Simulation summary

SevenNet-0 (machine-learned potential) gives Si₅C [I4̄m2, tetragonal] an average volume per atom of 16.1 Å³/atom.

GGA-PBE predicts that theta-alumina has an average volume per atom of 9.7 Å³/atom. As measured, it has a volume of 9.37 Å³/atom (diffraction).

PET-MAD-S 1.6 (machine-learned potential) predicts that Ga₂Al₃As₄Sb [R3m, rhombohedral] has an average volume per atom of 24.0 Å³/atom.

GGA-PBE gives yttrium orthoaluminate [R3̄c, rhombohedral] an average volume per atom of 10.4 Å³/atom. When YAlO3 (P63/mmc) is measured, the volume is 12.34 Å³/atom (diffraction).

r2SCAN+rVV10 gives FeVO₃ [R3c, rhombohedral] an average volume per atom of 9.9 Å³/atom.

PET-MAD-S 1.6+D3(BJ) (machine-learned potential) predicts that Bi₃SbS₃Te₃ [Pm, monoclinic] has an average volume per atom of 29.7 Å³/atom.

GGA-PBEsol predicts that Pd₃Ir₂PtGe₃ [Pm, monoclinic] has an average volume per atom of 14.9 Å³/atom.

r²SCAN gives Bi₂Cl₅F [I4/mmm, tetragonal] an average volume per atom of 36.0 Å³/atom.